SnBr2 (space group C2/m), on the lattice of SnCl2; rVV10 (remark: without LO-TO splitting); ω_max(Γ): 168 cm^-1
Sc3Ir2Ag (space group P4/mmm); LAK (remark: doubtful); near-Fermi-level density of states (DOS, window half-width ≈ 0.2 eV): 0.357 states/eV per atom
CaCoOS (space group Cmc21), [010]–[100] shear strain: +1.5%; HSE06; maximum phonon frequency at Γ (simulation cell): 654.2 cm^-1; largest on-site spin moment: 2.444 μ_B; E_strained − E_unstrained: 0.457 meV/atom; shear stress: 0.575 GPa [experiment: unstrained CaCoOS (P63mc): ordered moment 2.72 μB (for Co, 8 K, neutron powder diffraction)]
half-Heusler YPdSb; PBEsol (remark: without LO-TO splitting); ω_max(Γ): 179 cm^-1
Ti2SSe3 (space group Pm), uniaxial strain ∥ [100]: -3%; PBEsol; near-Fermi-level density of states (DOS, window half-width ≈ 0.2 eV): 0.297 states/eV per atom
CaMgSn2O6 (space group R3); MACE-MPA-0 (machine-learned potential); E_form: -2.32 eV/atom
AuAg4In (space group P2/m); MACE-MPA-0 (machine-learned potential); cell volume per atom: 18.7 Å3/atom
TaNbMo8 (space group Cmmm), (001) in-plane biaxial strain of -1%; r2SCAN; cell volume per atom: 15.9 Å3/atom